DFT results

Calculations on NaAgH2O2 (P21212) (+2% uniaxial strain along [100]) with GGA-PBEsol yield an average volume per atom of 11 Å^3/atom.

Calculations on tetragonal MgCuPCl (P4/mmm) with PBE+D3 yield an average volume per atom of 18 Å^3/atom.

In experiments on Na2SiO3 (Cmc21), the volume is 12.58 Å³/atom (diffraction). Calculations on orthorhombic Na₂SiO₃ (Cmc2₁) with r²SCAN yield an average volume per atom of 13 Å^3/atom.

With SevenNet-l3i5 (machine-learned potential), we obtain for orthorhombic PtNi₆CuAl₈ (Pmmm) an average volume per atom of 13 Å^3/atom.